{"formula": "HfZrTi2N4", "sg": "P4/mmm", "xc": "MACE-MPA-0 (machine-learned potential)", "modulus of rigidity (Hill average) [GPa]": 130.3, "E_VRH [GPa]": 334.8, "C11 [GPa]": 433.9, "C12 [GPa]": 206.7, "C13 [GPa]": 140.9, "C33 [GPa]": 489.4}
{"formula": "BaAgSF", "sg": "P4/nmm, No. 129", "xc": "DFT (PBEsol)", "hole eff. mass (directional harmonic avg.) [m_e]": 0.764, "modulus of rigidity (Hill average) [GPa]": 28.66, "E_VRH [GPa]": 74.48, "C11 [GPa]": 111.0, "C12 [GPa]": 34.78}
{"formula": "Pb", "sg": "Fm3̄m, No. 225", "case": "at 2 GPa", "xc": "DFT (PBE)", "DOS within ~0.2 eV of E_F [states/eV per atom]": 0.500, "⟨v_F⟩ [10⁵ m/s]": 14.11}
{"formula": "rock-salt KCl", "sg": "Fm3̄m, No. 225", "xc": "DFT (PBEsol)", "K_0 [GPa]": 19, "experimental value": "bulk modulus = 18.2 GPa"}